DFT results

CdS on Ga3InAs3Sb at −1.5% strain, cation first; GGA-PBEsol; size of the barrier's strain: 0.578 %
Si: silicon with 1 C and 2 Si added, structure 942a0e; our DFT code (PBEsol); energy from the start: -0.06 eV
PaCsO3 [Pm-3m]; r2SCAN+rVV10; volume: 17 Å³/atom
MgDySi [Pnma]; r²SCAN; energy of formation: -0.6 eV/atom
CuAlS2 (dopant: As, doping density: 10^18/cm³, growth: 950 °C at anion share 1 and Cu share 0.75); VASP (PBEsol); supersaturation: -0.120 eV
AlK3O3 [C2/m]; r²SCAN; volume: 17 Å³/atom
MgO: MgO with 1 C, 1 O and 3 H added, and 1 Mg removed, in charge state +1, structure e3c2f1; our DFT code (PBEsol); energy from the start: -0.26 eV
K2Se2S [Cmc2_1], H interstitial defect (H_i); the study of a defect (r2SCAN+rVV10, against HSE06's band edges); defect's formation energy in mid-gap, under the growth that favours it: 1.25 eV
Rb2Ge2O3 [I213]; r²SCAN; density: 4.25 g/cm³; energy above competing phases: 52 meV/atom; cohesive energy: 4.11 eV/atom
SnLaKH [Cmcm]; r²SCAN; net moment: 0.0 μB/atom
Bi2LuO4Cl [P4/mmm]; r²SCAN; volume: 16 Å³/atom; vs observed: volume 16.18 Å³/atom (diffraction)
ThSnBr6 [R-3]; r2SCAN+rVV10; computed least direct gap: 3.20 eV
CaNiSi [Pnma]; r²SCAN; volume: 17 Å³/atom
SnSrS3 [Pnma]; r²SCAN; net moment: 0.0 μB/atom
InLi3Rb2O4 [Ibam]; r²SCAN; energy of formation: -1.7 eV/atom
2e15 cm-3 doped 2H-BN of thickness 9 µm; VASP (PBE); breakdown voltage: 3970 V; field at which electrons ionise 10⁴ times per cm: 8.79 MV/cm; holes' ionisation threshold: 7.24 eV
bismuth sulfate (Bi2(SO4)3) [R-3]; r²SCAN; hole self-trapping energy: 0.97 eV; depth of the self-trapped hole's level: 2.71 eV
GaMg2 [I4/mcm]; r²SCAN; density: 3.23 g/cm³; cohesive energy: 2.21 eV/atom; states at Fermi level: 0.33 per eV per atom; vs observed: GaMg2 (P-62c): density 3.25 g/cm³ (single crystal, X-ray density)
cation-first AlGa2InAs4/Ga3InAs4 interface with Ga3InAs4 under +0.4% strain; HSE06 with PBE spin-orbit shift and PBE potential alignment (remark: positive if it keeps its carrier in the second material); conduction band offset: 0.243 eV
Rh2BeO4 [Fd-3m], (311) face; r²SCAN (remark: may be polar); surface energy: 1.8 J/m2
ZrTe [P4/nmm]; GGA-PBE; volume: 26 Å³/atom; vs observed: ZrTe (P-6m2): volume 23.68 Å³/atom (diffraction)
TiN (2 nm) with O at the Σ5(210) GBs; our DFT code (PBE) with saddles; log10 of the lifetime in hours: -0.35; solution energy of copper: 0.380 eV; migration barrier of copper: 0.887 eV; boundary energy: 1.48 J/m²
MnBrCl [Pmm2], bands: r2scan; r²SCAN; width W of the frontier d bands: 2.10 eV; strongest hopping in the frontier d bands: 0.330 eV; spread of the frontier d orbitals' levels: 1.17 eV
ThRhAs [Pnma], (101) surface; RPBE; adsorption energy of N by RPBE: -0.87 eV